Computed values

Task: estimate the GGA-PBEsol result for a neutral Y interstitial in rock-salt YAs in Fm-3m (32-atom cell, Y-rich).
Answer: energy of formation 3.85 eV

Task: estimate the GGA-PBEsol result for the cubic SnS2 (001) surface in Fd-3m (5.2 Å film).
Answer: electron affinity (EA) 4.61 eV
In experiments on SnS2 (2H polytype, hexagonal layered, P-3m1), the electron affinity is 4.16 eV (single crystal, (001) face, 300 K, IPES and XPS secondary electron cut-off).

Q: What does PBEsol0 give for Ga2AlBP4 in Pm?
A: The calculated band gap is 2.02 eV.

Task: estimate the GGA-PBEsol result for a substitutional P impurity at the S site (P(S)) in pyrite FeS2 in Pa-3 (6.25% P).
Answer: calculated widest band gap in the vicinity of the Fermi level 0.248 eV and calculated HOMO-LUMO energy gap ΔEHL 0.000 eV

Q: What does HSE06@PBE give for the trigonal ZnSiN2 (11-20) surface in P3m1 (4.6 Å film)?
A: The electron affinity (EA) is 4.04 eV.

Q: What does MACE-MPA-0 (machine-learned potential) give for tetragonal TiMoN in I41md?
A: The volume is 12.2 Å³ per atom.

Task: estimate the GGA-PBEsol result for the trigonal Ag2In3 (0001) surface in P-3m1 (5.8 Å film) (remark: doubtful).
Answer: work function φ 4.13 eV

Task: estimate the vdW-DF-cx result for the orthorhombic TaNbCTe (100) surface in Imm2 (9.6 Å film) (remark: doubtful: it includes the strain energy of another functional's geometry).
Answer: specific surface energy 1.15 J/m^2

Task: estimate the GGA-PBEsol result for tetragonal Nb2Cr2CN in P4mm.
Answer: volume 11.1 Å³ per atom

Task: estimate the MACE-MPA-0 (machine-learned potential) result for Co4Ag5Sn3 in P3m1.
Answer: ΔEf 0.19 eV per atom

Q: What does GGA-PBEsol give for a neutral Ni vacancy (V(Ni)) in rhombohedral CdNiO2 in R-3m (28-atom cell)?
A: The mean outward relaxation of the nearest neighbours around the defect is 0.277 Å and the largest displacement magnitude among host-lattice atoms is 0.292 Å.

Q: What does optB88-vdW give for hexagonal WTiMo2S8 in P-6m2?
A: The density of states N(E) averaged over approximately EF ± 0.4 eV is 0.153 states/eV per atom.

Task: estimate the r²SCAN+D3(BJ) result for a substitutional Te impurity at the I site (Te(I)) in orthorhombic SbSI in Pnma (25% Te).
Answer: calculated widest band gap in the vicinity of the Fermi level 1.448 eV and calculated HOMO-LUMO energy gap ΔEHL 0.000 eV
Measurements on undoped SbSI (paraelectric, Pnma) find an optical gap of 1.95 eV (300 K, optical absorption edge).

Q: What does r²SCAN give for hexagonal Hf3ZrNb4N8 in P-6m2?
A: The unit-cell parameter a is 6.092 Å and the unit-cell edge length c is 5.551 Å.

Task: estimate the GGA-PBE result for the orthorhombic Ta2NbC3 (001) surface in Immm (9.4 Å film) (remark: doubtful: it includes the strain energy of another functional's geometry).
Answer: specific surface energy 3.45 J/m^2

Q: What does optB88-vdW give for a substitutional O impurity at the N site (O(N)) (site 8 of 8) in trigonal ordered W0.25Mo0.75N in P3m1 (12.5% O)?
A: The density of states N(E) averaged over approximately EF ± 0.4 eV is 0.445 states/eV per atom.

Task: estimate the MEAM (force field) result for the fcc Ti (001) surface (10.3 Å film).
Answer: specific surface energy 2.17 J/m^2
Experiment gives Ti (phase not stated) a mean surface energy of 1.69 J/m² (at melting point).

Task: estimate the GGA-PBEsol result for a neutral Ti antisite on the Ir site (Ti(Ir)) in monoclinic Ti2IrPdSi4 in Pm (32-atom cell).
Answer: density of states N(E) averaged over approximately EF ± 0.4 eV 0.497 states/eV per atom

Task: estimate the PBE+D3(BJ) result for rhombohedral Al5N2PAs2 in R3m.
Answer: calculated HOMO-LUMO energy gap ΔEHL 0.000 eV

Task: estimate the GGA-PBEsol result for a substitutional As impurity at the Sn site (As(Sn)) in orthorhombic Pt3Sn in Cmmm (under -1.5% of biaxial strain in the (110) plane, 1 in 8).
Answer: unit-cell parameter a 5.581 Å, lattice parameter b 5.762 Å, unit-cell edge length c 3.946 Å, doped-site bond distance d_avg, averaged over the 12 nearest neighbours 2.805 Å and relative change in mean atomic volume -0.171 %

Q: What does GGA-PBEsol give for Ag substituting for Ir in IrRh2 in P-3m1 (under -1.6% of biaxial strain in the (0001) plane ({111} on the underlying cubic axes), 25% Ag)?
A: The density of states N(E) averaged over approximately EF ± 0.4 eV is 1.314 states/eV per atom.

Q: What does GGA-PBE give for a neutral Cl antisite on the Li site (Cl(Li)) in orthorhombic Li2FeCl4 in Cmmm (28-atom cell)?
A: The density of states N(E) averaged over approximately EF ± 0.4 eV is 0.353 states/eV per atom, the spin polarization near the Fermi level is -58.44 %, the total spin moment ms of the cell is 17.75 μB and the highest spin moment of any atom is 3.777 μB.

Q: What does GGA-PBE give for the tetragonal Na4IrO4 (001) surface in I4/m (7.1 Å film)?
A: The average nearest-neighbour interatomic distance is 2.097 Å, the height difference between the highest and lowest nuclei in the film is 4.784 Å and the minimum distance between any two atoms is 1.942 Å.

Q: What does GGA-PBEsol give for orthorhombic AlInPAs in I212121?
A: The volume is 24.0 Å³ per atom.

Q: What does GGA-PBE give for orthorhombic Cd3ZnSeS3 in Pmm2?
A: The Hill shear modulus is 19.51 GPa, the aggregate Young's modulus Y (VRH) is 52.25 GPa and the mixing energy relative to Cd3ZnSe4 and Cd3ZnS4 in the Pmm2 structure is 1.406 meV per atom.

Q: What does MEAM (force field) give for the bcc Fe (001) surface (14.2 Å film)?
A: The specific surface energy is 2.51 J/m^2.
Measurements on Fe (Im-3m) find a mean surface energy of 1.95 J/m².

Task: estimate the revTPSS result for a substitutional La impurity at the Ba site (La(Ba)) (site 1 of 2) in hexagonal BaNbO3 in P63/mmc (1 in 6).
Answer: density of states N(E) averaged over approximately EF ± 0.4 eV 0.222 states/eV per atom

Q: What does RPBE give for tetragonal TiRhCoAl in P4mm (remark: doubtful: it includes the strain energy of another functional's geometry)?
A: The ΔEf is -0.69 eV per atom.

Q: What does PET-OMAD-S+D3(BJ) (machine-learned potential) give for monoclinic Zn2SnSiN4 in Pc?
A: The Hill shear modulus is 83.15 GPa, the aggregate Young's modulus Y (VRH) is 215.5 GPa, the highest Γ-point phonon frequency of the simulation cell is 834.5 cm⁻¹, the ν_VRH is 0.296, the polycrystalline P-wave velocity is 6.909 km/s and the transverse sound velocity vt of the polycrystalline aggregate is 3.721 km/s.

Q: What does PET-OMAD-S+D3(BJ) (machine-learned potential) give for monoclinic Mo4S4Se3Te in Pm?
A: The ΔEf is -0.83 eV per atom.

Q: What does GGA-PBEsol give for rhombohedral ordered Sc0.5Ga0.5N in R-3m?
A: The calculated band gap is 1.38 eV.

Task: estimate the GGA-PBE result for Si3CGe2 in Cm.
Answer: density of states N(E) averaged over approximately EF ± 0.4 eV 0.094 states/eV per atom